| Compound | Symmetry | Method | Remark | Result | observed |
|---|---|---|---|---|---|
| Si6BAs | #160 | r2SCAN, Reuss's bound at 300 K | - | Reuss bulk modulus K_R at 300 K (r2SCAN) 99.1 GPa | - |
| WO3 | P63 | r2SCAN | - | cell volume per atom 14.9 Å^3/atom | WO3 (P21/c): volume = 13.22 Å³/atom (diffraction) |
| thionyl fluoride (021) surface | #8 | r2SCAN+rVV10 | perhaps lowered by a distortion | γ_surf 0.21 J/m^2 | - |
| vanadium gallium arsenide V6GaAs | #210 | r2SCAN with the coupling to phonons | - | r2SCAN Sommerfeld coefficient 53.45 mJ/(mol K²) | - |